DFT results

quartz (O$_2$Si) (P3$_2$21) | PBEsol | theoretical density 2.588 g/cm^3 | average nearest-neighbor distance 1.630 Å | a 4.950 Å | length of lattice vector c 5.451 Å | minimum distance from Si to any other atom 1.630 Å [lab value: density 2.648 g/cm³ (α-quartz, calculated from cell), a = 4.914, c = 5.406 Å (diffraction)]
monoclinic CdCu$_3$O$_4$ (Pm) | PBEsol | min. O–1NN distance 1.858 Å | longest center-to-vertex distance in the O coordination polyhedron 2.170 Å
cubic SrZrO3 (Pm-3m) | LDA | calculated energy gap 3.23 eV
hexagonal Al$_2$ISb (P$\bar{6}$m2), on the lattice of Ga2SbI | LDA | calculated energy gap 0.00 eV
rock-salt AsLa (Fm$\bar{3}$m), -0.5% uniaxial strain along [111] | PET-OMAD-S (machine-learned potential) | energy difference ΔE with respect to the unstrained lattice 0.074 meV per atom | axial stress under uniaxial loading (tensile positive) -0.109 GPa
rhombohedral BiO$_6$Pb$_2$Ta (R$\bar{3}$), +2% uniaxial strain along [11-20], other dimensions held | HSE06@PBE | calculated direct band gap 3.000 eV
rhombohedral GaSSb$_3$Te$_5$ (R3m) | PBE+D3(BJ) | density of states N(E) averaged over approximately E$_F$ ± 0.2 eV 0.164 states/eV per atom
hexagonal La$_2$O$_3$ (P$\bar{3}$m1) | PBE | static k value 30.1 [lab value: static permittivity 30 (approximate value)]
tetragonal Ni$_9$PtRu$_2$ (P4/mmm) | PET-OMat-S (machine-learned potential) | atomic volume 11.8 Å³/atom
Se$_4$SnTi, two-dimensional (2D) nanosheet, on the lattice of SnGeSe4 | LDA | calculated energy gap 0.00 eV
Hf5N5O2 (C2/m), +1.6% biaxial strain in the (001) plane | rSCAN | density of states N(E) averaged over approximately E$_F$ ± 0.4 eV 0.104 states/eV per atom | energy difference ΔE with respect to the unstrained lattice 10.19 meV per atom | mean in-plane normal stress in the tension-positive convention 8.888 GPa
GeSiAs2Cl2 (C2) | LDA | formation energy -0.16 eV atom⁻¹
Heusler Co$_2$GeMn | PW91 | density of states N(E) averaged over approximately E$_F$ ± 0.2 eV 0.330 states/eV per atom | avg. Fermi velocity v$_F$ 4.994 10⁵ m/s | spin polarization around the Fermi energy 96.70 % | largest local magnetic moment (spin contribution) 3.011 Bohr magnetons [lab value: ordered moment 3.61 μB (for Mn, spin moment, neutron scattering)]
orthorhombic IrPdSi$_2$ (Pmm2), on the lattice of IrNiSi2 | WC | density of states N(E) averaged over approximately E$_F$ ± 0.2 eV 0.265 states/eV per atom | avg. Fermi velocity v$_F$ 5.886 10⁵ m/s
SiGe (Iba2) | Tersoff (force field) | atomic volume 19.6 Å³/atom
rhombohedral F$_6$MnW (R$\bar{3}$) | PW91 | atomic volume 16.4 Å³/atom